First-principles data

tetragonal Ge1 Mn6 Si1 in #123 | RPBE (remark: not the ground state; doubtful: it includes the strain energy of another functional's geometry) | E_f -0.1 eV/atom
monoclinic Ge3 Ni5 Pt3 Si5 in #6 | SevenNet-l3i5 (machine-learned potential) | E_f -0.5 eV/atom
trigonal barium disilicide in #164 | PET-OMat-S (machine-learned potential) | E_f -0.3 eV/atom; vs experimental value: BaSi2 (Pnma): formation enthalpy -140 kJ/mol (powder, Knudsen effusion vapour pressures)
half-Heusler yttrium platinum bismuthide | DFT-PBEsol | E_f -1.1 eV/atom
trigonal C1 Cr1 Hf1 N1 in #156 | DFT-PBEsol | E_f -0.5 eV/atom
trigonal Hf1 Mo3 N6 Ti2 in #156 | PET-OMat-S (machine-learned potential) | E_f -1.0 eV/atom
Mn3Co3Pt2 in P4mm | DFT-PBE (remark: not the ground state) | E_f 0.0 eV/atom
trigonal Co1 Pd2 Si6 in #164 | SevenNet-l3i5 (machine-learned potential) (remark: doubtful: it relaxed to a cell whose proportions differ from the given one's by over 8%) | E_f -0.3 eV/atom
monoclinic Br2 H1 Mg1 Na1 in #10 | SevenNet-0+D3(BJ) (machine-learned potential) | E_f -1.2 eV/atom
monoclinic Ag1 Ni5 Sn2 in #6 | DFT-PBE | E_f 0.0 eV/atom
trigonal Cu1 Mg1 Sb2 Sr1 in #156 | RPBE | E_f -0.5 eV/atom
monoclinic Nb1 Si8 W3 in #12 | DFT-PBEsol | E_f -0.5 eV/atom